Calculations on Se (space group C2/m, #12) (under 4.5 GPa pressure) with GGA-PBEsol yield a lattice parameter along the a axis of 6.488 Å, a cell parameter along the b axis of 3.697 Å, a unit-cell edge length c of 5.153 Å, a density ρ of 6.367 g cm⁻³, a ⟨d$_{NN}$⟩ of 2.644 Å and a shortest interatomic distance involving Se of 2.633 Å. Measurements on Se (metallic, P3121) at ambient pressure find a density of 4.79 g/cm³ (298 K).
Calculations on Na$_{3}$CoO$_{3}$ (space group I$\bar{4}$3m, #217) (-1.5% [001] uniaxial strain) with GGA-PBE yield a largest atomic spin magnetic moment of 2.669 μB, an energy difference ΔE with respect to the unstrained lattice of 0.657 meV per atom and a uniaxial stress σ (positive in tension) of -0.797 GPa.
Calculations on MgPbZn$_{3}$S$_{5}$ (space group R3m, #160) (with the lattice vectors of MgCdZn$_{3}$S$_{5}$) with rSCAN yield a calculated band gap E$_{g}$ of 1.22 eV.
With GGA-PBE, we obtain for WC-type WN an electronic DOS in a window of about ±0.2 eV centered on the Fermi energy of 0.530 states/eV per atom and a Fermi-surface average of v$_{F}$ of 6.909 10⁵ m/s.
With r²SCAN, we obtain for AgCu (space group P3m1) (-2.25% biaxial strain in the (11-20) plane) a mean atomic volume of 14.4 Å³/atom.
Calculations on AlB$_{3}$N$_{4}$ (space group Imm2, #44) with GGA-PBE (remark: doubtful: it includes the strain energy of another functional's geometry) yield an enthalpy of formation of -0.97 eV/atom.
Calculations on InBN$_{2}$ (space group P3m1, #156) with PW91 yield a conduction-band effective mass of 0.17 mₑ.
Calculations on ZnInAlO4 (space group R3m) with GGA-PBE yield a softest optical mode frequency at q = 0 (negative if unstable) of 91.86 cm-1.
Calculations on hcp Ni (space group P6$_{3}$/mmc, #194) with GGA-PBEsol yield an electronic DOS in a window of about ±0.2 eV centered on the Fermi energy of 1.996 states/eV per atom, a spin polarization ratio near the Fermi energy of -82.61 %, a shear modulus (VRH average) of 88.83 GPa, a Young's modulus (Voigt–Reuss–Hill average) of 235.7 GPa, a largest atomic spin magnetic moment of 0.599 μB and a total energy with respect to the face-centered cubic phase of 26.43 meV per atom. As measured, Ni (Fm-3m) has a shear modulus of 79.3 GPa (cold drawn), a Young's modulus of 210 GPa (298 K) and an ordered moment of 0.6 μB (for Ni, reduced to saturation at 0 K).
Calculations on WMoSe$_{2}$Te$_{2}$ (space group P$\bar{6}$m2, #187) with PBE+D3(BJ) yield a conduction-band effective mass of 0.70 mₑ.
Calculations on CsAuO (space group Cmcm, #63) with MACE-MPA-0+D3(BJ) (machine-learned potential) yield a mean atomic volume of 30.8 Å³/atom. Experiment gives CsAuO (I4/mmm) a volume of 26.54 Å³/atom (diffraction).
With PET-MAD-S 1.6 (machine-learned potential), we obtain for Ta$_{3}$Nb$_{2}$Ru$_{5}$ (space group P4/mmm, #123) (remark: doubtful: it relaxed to a cell whose proportions differ from the given one's by over 8%) a shear modulus (VRH average) of 35.08 GPa, a Young's modulus (Voigt–Reuss–Hill average) of 99.49 GPa, a C$_{11}$ of 233.2 GPa, a C$_{12}$ of 198.6 GPa, a C$_{13}$ of 193.5 GPa and a C$_{33}$ of 203.8 GPa.
With PET-MAD-S 1.6 (machine-learned potential), we obtain for Mg$_{6}$SeTe$_{5}$ (space group Cm, #8) a bulk modulus B of 37 GPa.
Calculations on NaCl-type GaN with SevenNet-0 (machine-learned potential) yield a shear modulus (VRH average) of 98.33 GPa, a Young's modulus (Voigt–Reuss–Hill average) of 260.1 GPa, a C$_{11}$ of 300.9 GPa, a C$_{12}$ of 215.5 GPa, a C$_{44}$ of 170.1 GPa and a Poisson's ratio ν$_{H}$ in the Hill approximation of 0.322. In experiments on GaN (P63mc), the shear modulus is 118 GPa and the Poisson's ratio is 0.18 (single crystal, 298 K). In experiments on GaN (hexagonal, P63mc), the Young's modulus is 305 GPa (Voigt average of measured single-crystal stiffnesses).
With rSCAN, we obtain for wurtzite GeC (initially wurtzite) a mean atomic volume of 11.9 Å³/atom.
Calculations on reidite (ZrSiO4) (space group I41/a) (-2% biaxial strain in the (100) plane) with GGA-PBEsol yield a static dielectric constant ε$_{0}$ of 15.6. When unstrained ZrSiO4 (phase not stated) is measured, the static permittivity is 12.6 (at 1 MHz).
Calculations on NbAuAg2O4 (space group P-6m2) with SCAN (remark: doubtful: the k-mesh, or the interpolation on it, may be too coarse) yield an electronic DOS in a window of about ±0.2 eV centered on the Fermi energy of 0.156 states/eV per atom.
With r2SCAN+rVV10, we obtain for GeBi$_{2}$S$_{2}$Te$_{2}$ (space group R3m, #160) a conduction-band effective mass of 0.19 mₑ.
With GGA-PBE, we obtain for TlF (space group Pm$\bar{3}$m, #221) (remark: doubtful) a harmonic average of the effective mass of holes over crystal directions of 0.283 mₑ.
With HSE, we obtain for AlBN$_{2}$ (space group P$\bar{6}$m2, #187) a calculated band gap E$_{g}$ of 3.63 eV.
With rev-vdW-DF2, we obtain for NbPtS2Se2 (space group P3m1) a bulk modulus B of 44 GPa.
With PBE+U, we obtain for AgCdVO$_{4}$ (space group Pnma, #62) (remark: doubtful) a harmonic average of the effective mass of holes over crystal directions of 3.017 mₑ.
With PBE+U, we obtain for NaHgCrF6 (space group P42nm) an enthalpy of formation of -2.62 eV/atom.
Calculations on Ba$_{5}$In$_{4}$S$_{7}$Te$_{4}$ (space group Imm2, #44) ((001) biaxial strain, ε = +1%) with GGA-PBEsol yield a d$_{max}$ from In to its first coordination shell of 2.800 Å and a strain along the (001) plane normal of -0.822 %.